A 2D form of CoCl$_{2}$ was studied in HSE, where its largest spin moment on one atom equals 2.654 μB.

Ba₂LaRuO₆ (barium lanthanum ruthenium oxide) [P1̄] (uniaxial [100] strain of +2%) was studied in LAK, where its largest spin moment on one atom equals 2.111 μB, its energy relative to the unstrained cell equals 0.362 meV/atom and its uniaxial stress, positive in tension equals 1.123 GPa. When unstrained Ba2LaRuO6 (P-1) is measured, the ordered moment is 1.96 μB (powder, for Ru, neutron diffraction).

KLaCrO$_{3}$ [C2] (+0.8% equibiaxial strain in (001)) was studied in GGA-PBEsol, where its largest spin moment on one atom equals 2.467 μB, its energy relative to the unstrained cell equals 1.190 meV/atom and its mean in-plane stress, positive in tension equals 1.652 GPa.

HfNi12Ga3 [P4/mmm] was studied in GGA-PBE, where its largest spin moment on one atom equals 0.300 μB.

Mn$_{2}$SiTeO$_{7}$ [Cm] (-0.8% equibiaxial strain in (001)) was studied in GGA-PBEsol, where its largest spin moment on one atom equals 3.643 μB, its energy relative to the unstrained cell equals 1.061 meV/atom and its mean in-plane stress, positive in tension equals -1.508 GPa.

Within GGA-PBE, YMn₄As₁₂ [Im3̄] is found to have a largest spin moment on one atom of 1.530 μB.

Within SCAN, NaFeO2 [C2/m] (-0.5% biaxial strain in the (100) plane) is found to have a largest spin moment on one atom of 4.081 μB. When unstrained NaFeO2 (β, Pna21) is measured, the ordered moment is 4.2 μB (for Fe, 290 K).

Within PBEsol0, CrVO4-type PVO4 [Cmcm] (remark: not the ground state) is found to have a largest spin moment on one atom of 1.535 μB. As measured, it has an ordered moment of 0.8 μB (for V, 2 K, neutron powder diffraction).

Within r²SCAN, Ca2Ti2MnO8 [C2/m] (+2% biaxial strain in the (001) plane) is found to have a largest spin moment on one atom of 2.490 μB.

MnZnOS [P3m1] (-0.75% uniaxial strain along [0001]) was studied in GGA-PBE, where its largest spin moment on one atom equals 4.423 μB, its energy relative to the unstrained cell equals 0.332 meV/atom and its uniaxial stress, positive in tension equals -0.779 GPa.

Within HSE, a 2D form of AlVTe$_{4}$ is found to have a largest spin moment on one atom of 1.643 μB.

Within r²SCAN, Mn3Fe4AgO12 [C2/m] is found to have a largest spin moment on one atom of 3.850 μB.

NbTiO4 [I-4m2] was studied in HSEsol, where its largest spin moment on one atom equals 0.469 μB.

BaCdCr$_{4}$O$_{8}$ [Imm2] was studied in r²SCAN, where its largest spin moment on one atom equals 2.890 μB.

Li$_{2}$Fe$_{2}$SeO$_{6}$ [C2/m] was studied in PBE+U, where its largest spin moment on one atom equals 4.250 μB.

Within GGA-PBE, Mn2Os5Si4 [Pbam] is found to have a largest spin moment on one atom of 3.300 μB.

PtFeF$_{4}$ [I4/mcm] was studied in r²SCAN, where its largest spin moment on one atom equals 3.730 μB.

Within PBEsol0, LiFeS$_{2}$O$_{8}$ [C2/m] (pressure: 4 GPa) is found to have a largest spin moment on one atom of 4.273 μB. Experimentally, LiFeS2O8 (P21/c) at ambient pressure has an ordered moment of 4.33 μB (for Fe, 1.85 K, neutron powder diffraction).

EuTiO$_{3}$ [I4/mcm] (+2.4% equibiaxial strain in (001)) was studied in r²SCAN, where its largest spin moment on one atom equals 6.618 μB, its energy relative to the unstrained cell equals 13.48 meV/atom and its mean in-plane stress, positive in tension equals 7.430 GPa.

Within PBE+U, V$_{2}$SnO$_{6}$ [R3m] is found to have a largest spin moment on one atom of 0.000 μB.

Mn2P2S3Se3 [R3] was studied in rev-vdW-DF2, where its largest spin moment on one atom equals 4.142 μB. As measured, MnPS1.5Se1.5 (alloy, layered rhombohedral, MnPSe3 type, R-3) has an ordered moment of 4.37 μB (for Mn, 15 K, neutron magnetic PDF).

Within PBE+U, Mn2Fe3O8 [Cmce] is found to have a largest spin moment on one atom of 4.250 μB.

Cs$_{4}$Fe$_{2}$S$_{5}$ [Cm] was studied in GGA-PBEsol (remark: not the ground state), where its largest spin moment on one atom equals 2.941 μB.

Within GGA-PBE, Zr$_{4}$MoNi [F$\bar{4}$3m] is found to have a largest spin moment on one atom of 0.000 μB.

NbVO$_{4}$ [Cmmm] (+2.25% equibiaxial strain in (001)) was studied in GGA-PBE (remark: not the ground state), where its largest spin moment on one atom equals 1.180 μB.

Within r²SCAN, LiCr$_{4}$Ni$_{3}$O$_{12}$ [Im$\bar{3}$] is found to have a largest spin moment on one atom of 2.450 μB.

Within GGA-PBE, Ba$_{2}$Mn$_{2}$Sb$_{3}$Bi [Immm] (-3% equibiaxial strain in (001)) is found to have a largest spin moment on one atom of 3.724 μB, an energy relative to the unstrained cell of 14.52 meV/atom and a mean in-plane stress, positive in tension of -2.579 GPa.

joegoldsteinite (MnCr$_{2}$S$_{4}$) was studied in GGA-PBE (remark: not the ground state; doubtful), where its largest spin moment on one atom equals 4.080 μB. Measurements on it find an ordered moment of 4.7 μB (powder, for Mn, 4.2 K, neutron diffraction).

NaV2O5 [Pmmn] (started as Pmmn) was studied in r2SCAN0, where its largest spin moment on one atom equals 0.669 μB.

Within GGA-PBE, MnGa$_{4}$ [Im$\bar{3}$m] (uniaxial strain ε = -1.5% along [111]) is found to have a largest spin moment on one atom of 1.182 μB, an energy relative to the unstrained cell of 1.951 meV/atom and a uniaxial stress, positive in tension of -2.436 GPa. Experimentally, MnGa4 (Im-3m) has an ordered moment of 0.8 μB (for Mn, at 1.5 K, by neutron powder diffraction, on a polycrystal).

LiSrMnF$_{6}$ [Cc] was studied in PBE+U, where its largest spin moment on one atom equals 3.820 μB.

KLiMn$_{3}$O$_{6}$ [C2] (pressure: 12 GPa) was studied in AM05, where its largest spin moment on one atom equals 3.275 μB.